Calculated properties

ScVO4 (space group P2/c) was studied in r²SCAN+U, where its calculated lowest direct bandgap equals 2.45 eV. Measurements on ScVO4 (I41/amd) find an optical gap of 3.49 eV (77 K, lowest band of the luminescence excitation spectrum).
Within HSE06, tetragonal cadmium zinc selenide (CdZnSe₂) (space group P4̄m2) is found to have a calculated lowest direct bandgap of 1.84 eV. Measurements on CdZnSe2 (alloy, F-43m) find a band gap of 2.1 eV (experimental value quoted from Adachi's 2009 compilation).
Within HSE06, tetragonal barium gadolinium oxide (Ba₂Gd₂O₅) (space group P4mm) is found to have a calculated lowest direct bandgap of 3.90 eV.
Within HSE06, ZnTe (space group F-43m) is found to have a calculated lowest direct bandgap of 2.23 eV. As measured, ZnTe (F-43m) has a band gap of 2.3 eV (bulk).